Compound	Case	Method	Volume [Å³/atom]	measured
scheelite-type ZrSiO4	-1% biaxial strain parallel to (100)	rigid-ion Morse (force field)	9.8	unstrained ZrSiO4 (I41/a): volume = 10.09 Å³/atom (diffraction)